DFT results

| Formula | Symmetry | Case | measured | Functional | Remark | Result |
|---|---|---|---|---|---|---|
| rhombohedral Pt3FeZr2 | R-3m, rhombohedral | - | - | DFT-PBEsol | doubtful | lattice parameter a 5.216 angstrom; c lattice constant 12.31 angstrom; density ρ 14.14 g/cc; average nearest-neighbor distance ⟨dNN⟩ 2.679 angstrom |
| AlNbO4 | P2/c | - | - | WC | doubtful | harmonic mean of the directional hole effective masses 2.295 m_0 |
| fct FePt | - | - | ordered moment 2.8 μB (for Fe, by neutron diffraction, on a bulk sample) | AM05 | - | electronic DOS in a window of about ±0.2 eV centered on the Fermi energy 0.651 states/eV per atom; average vF 5.126 10⁵ m/s; spin polarisation of the electronic states near the Fermi level -35.74 %; maximum spin magnetic moment on a single atom 2.828 Bohr magnetons |
| PbSiC2 | P3m1 | P3m1 order with 25% unlike pairs | - | PET-OMat-S (machine-learned potential) | - | formation enthalpy 0.9 eV atom⁻¹ |